Simulation summary

When hexagonal Ti6In2P [#189] is calculated with PET-OMat-S (machine-learned potential), the second-order elastic constant C44 is 63.45 GPa, the Voigt-Reuss-Hill Poisson ratio ν_VRH is 0.320, the longitudinal wave speed c_L in a polycrystal is 5.407 km/s, the transverse sound velocity v_t of the polycrystalline aggregate is 2.780 km/s and the Debye characteristic temperature from elastic data is 355.0 K.

When orthorhombic IrBiS [#29] (using the IrSbS cell parameters) is calculated with HSE06 hybrid DFT, the computed minimum direct band gap is 1.679 eV.

When Ti6ZnAs2 [P-62m] is calculated with HSE06 hybrid DFT, the computed VBM–CBM gap is 0.00 eV.

We ran HISS on hexagonal RbBrF2 [#194] (biaxially strained by -1% in the (0001) plane) and found that its computed minimum direct band gap is 5.468 eV, its strain-induced change in total energy is 0.311 meV atom⁻¹ and its average of the two in-plane principal stresses (tension taken as positive) is -0.186 GPa.

We ran HSE06 hybrid DFT on NiSi2 [Fm-3m] (+4.5% shear strain between [110] and [001]) and found that its lowest optical phonon frequency at Γ (imaginary shown as negative) is 290.9 cm^-1.

When tetragonal ScAgF4 [#123] is calculated with r2SCAN meta-GGA, the static dielectric constant is 12.7.

We ran r²SCANh on BN [P-6m2] (-4.5% uniaxial strain along [1-100], other dimensions held) and found that its computed VBM–CBM gap is 5.66 eV. Experiment gives unstrained BN (P-6m2) an optical gap of 6.04 eV (deep-UV cryogenic micro-photoluminescence of the exciton).

When tetragonal BeCu2SiTe4 [#121] is calculated with sX-LDA, the computed minimum direct band gap is 0.828 eV.

We ran PET-OMat-S (machine-learned potential) on cubic Ti2Rh [#227] and found that its volume is 15.3 Å³ per atom.

When chalcopyrite magnesium silicon arsenide [#122] is calculated with DFT-LDA, the volume is 22.7 Å³ per atom.

We ran PET-OMat-S (machine-learned potential) on tetragonal TiNiGe [#129] and found that its enthalpy of formation is -0.60 eV per atom.

When rhombohedral NaNiCl3 [#148] is calculated with HSE06 hybrid DFT, the volume is 21.6 Å³ per atom.

When hexagonal SrZrSe2 [#194] is calculated with SevenNet-l3i5 (machine-learned potential), the enthalpy of formation is -1.43 eV per atom.

When PdNi2AgIn2 [Cmmm] is calculated with MACE-MPA-0 (machine-learned potential), the volume is 18.5 Å³ per atom.

When Zr3B4 [Immm] (on the lattice of Nb3B4) is calculated with GGA-PBEsol (remark: without LO-TO splitting), the maximum zone-center phonon frequency (no LO-TO splitting) is 851 cm^-1.

When La2AlSi2 [Immm] is calculated with PET-MAD-S 1.6 (machine-learned potential) (remark: without LO-TO splitting), the maximum zone-center phonon frequency (no LO-TO splitting) is 255 cm^-1.

We ran r2SCAN meta-GGA on tetragonal YNi2Ga2C [#123] and found that its lowest optical phonon frequency at Γ (imaginary shown as negative) is 73.74 cm^-1.

When α-tin(II) selenide [#62] is calculated with TASK, the computed minimum direct band gap is 1.768 eV. As measured, it has a smallest direct gap of 1.2 eV (orthorhombic, 300 K).

When orthorhombic CoNiVSi3 [#24] is calculated with r2SCAN meta-GGA (remark: doubtful: the gap is so narrow that the bands may be inverted), the m_h* (harmonic average over directions) is 0.417 m_0.

When monoclinic sodium hydroselenide [#11] is calculated with AM05 (remark: without LO-TO splitting), the maximum zone-center phonon frequency (no LO-TO splitting) is 2175 cm^-1.

When hexagonal LaAg3Zn2 [#191] (using the LaPt3Zn2 cell parameters) is calculated with BEEF-vdW, the density of states N(E) averaged over approximately E_F ± 0.2 eV is 0.557 states/eV per atom.

We ran GGA-PBEsol on zinc-blende cadmium(II) selenide [#216] (under uniaxial strain of -1.6% in the [111] direction) and found that its strain-induced change in total energy is 1.440 meV atom⁻¹ and its uniaxial stress (tension positive) is -0.917 GPa.

We ran r2SCAN meta-GGA on hafnon (hafnium orthosilicate) (biaxially strained by +2% in the (001) plane) and found that its cell parameter a is 6.714 Å, its lattice parameter c is 5.903 Å, its crystal density is 6.755 g cm⁻³, its mean nearest-neighbour distance is 1.719 Å, its minimum first-shell distance around Hf is 2.168 Å and its longest Hf–X distance (X = first-shell neighbor) is 2.246 Å. When unstrained HfSiO4 (hafnon, I41/amd) is measured, a = 6.57, c = 5.96 Å and the density is 6.97 g/cm³ (calculated from X-ray cell, synthetic).

We ran DFT-LDA on tetragonal Cs2GeCl2I2 [#139] and found that its m_h* (harmonic average over directions) is 0.403 m_0.